{"compound": "Rb2PbO3", "space_group": "Pnma", "method": "DFT (r2SCAN)", "volume per atom [Å³/atom]": 20, "measured": "volume = 20.16 Å³/atom (diffraction)"}
{"compound": "Cs2TeSe2", "space_group": "Cmc21, No. 36", "method": "r2SCAN+rVV10", "volume per atom [Å³/atom]": 38}
{"compound": "ScGaB", "space_group": "P-3m1", "method": "DFT (r2SCAN)", "volume per atom [Å³/atom]": 15}
{"compound": "Na2BaCuAlSi3", "space_group": "Pmn21, No. 31", "method": "r2SCANh", "theoretical E_gap [eV]": 0.8}
{"compound": "Sr9O6N2", "space_group": "P-31m", "system": "(2-1-12) surface", "method": "DFT (r2SCAN)", "surface formation energy [J m⁻²]": 0.6}
{"compound": "CaPd3S4", "space_group": "Pm-3n, No. 223", "method": "hybrid DFT (HSE06)", "theoretical E_gap [eV]": 0.0}
{"compound": "LiMoO2(AsO4)", "space_group": "Pna21, No. 33", "method": "r2SCAN+rVV10", "modulus of rigidity (G) [GPa]": 55, "Young's modulus of elasticity [GPa]": 135}
{"compound": "Mg2Sn5Se12", "space_group": "P2/m", "method": "DFT (r2SCAN)", "formation enthalpy [eV/atom]": -0.6}
{"compound": "Y3NiSi3", "space_group": "C2/m, No. 12", "method": "DFT (r2SCAN)", "bulk modulus B_0 [GPa]": 97}
{"compound": "GdHf6NbO16", "space_group": "P1, No. 1", "method": "DFT (r2SCAN)", "formation enthalpy [eV/atom]": -3.7}
{"compound": "Y2HgS4", "space_group": "Fd-3m, No. 227", "method": "DFT (r2SCAN)", "formation enthalpy [eV/atom]": -1.8}
{"compound": "NaZnSiO2(BO3)", "space_group": "I4, No. 79", "method": "DFT (r2SCAN)", "theoretical E_gap [eV]": 4.1}
{"compound": "YAgCdF6", "space_group": "P-6, No. 174", "system": "(10-11) surface plane", "method": "DFT (r2SCAN)", "remark": "may be polar", "surface formation energy [J m⁻²]": 0.7}
{"compound": "Sr3AlN3", "space_group": "P21/c, No. 14", "system": "(11-1) surface plane", "method": "r2SCAN+rVV10", "valence band maximum below the vacuum level [eV]": 2.1}
{"compound": "BaAl2O(BO3)2", "space_group": "P21/m, No. 11", "method": "DFT (r2SCAN)", "magnetic moment [Bohr magnetons per atom]": 0.0}
{"compound": "ZnAl2P2S", "space_group": "Pmn21", "method": "DFT (r2SCAN)", "bulk modulus B_0 [GPa]": 85}
{"compound": "Sc3O4F", "space_group": "Cmc21, No. 36", "system": "H interstitial (H_i)", "method": "r2SCAN, against HSE06's band edges", "donor ionization energy [eV]": 2.38, "acceptor charge transition level referenced to the VBM [eV]": 4.16, "ionization energy of the deepest defect level, measured from the nearer band edge [eV]": 2.38, "formation energy of interstitial H⁺ with the Fermi level at the valence band maximum (H2 gas reference) [eV]": -2.52}
{"compound": "Sr2GaNbO6", "space_group": "I4/m", "method": "DFT (r2SCAN)", "volume per atom [Å³/atom]": 12}
{"compound": "Lu2VN2S2", "space_group": "I41/acd", "method": "DFT (r2SCAN)", "volume per atom [Å³/atom]": 15}
{"compound": "NaBaHfSbO6", "space_group": "P42/mmc", "method": "hybrid DFT (HSE06)", "theoretical minimum direct band gap [eV]": 5.36, "volumetric mass density [g cm⁻³]": 6.95, "energy above the convex hull of competing phases [meV per atom]": 22}
{"compound": "SrPoO3", "space_group": "R-3", "method": "DFT (r2SCAN)", "bulk modulus B_0 [GPa]": 52}
{"compound": "La3Co4Si2B2Br", "space_group": "I-4m2, No. 119", "method": "DFT (r2SCAN)", "modulus of rigidity (G) [GPa]": 41, "Young's modulus of elasticity [GPa]": 106}
{"compound": "Pd6AsS", "space_group": "Pmc21", "method": "HSEsol", "volumetric mass density [g cm⁻³]": 10.24, "energy above the convex hull of competing phases [meV per atom]": 47}
{"compound": "Na4Bi3TaO12", "space_group": "R-3, No. 148", "system": "(0001) surface plane", "method": "DFT (r2SCAN)", "surface formation energy [J m⁻²]": 0.4}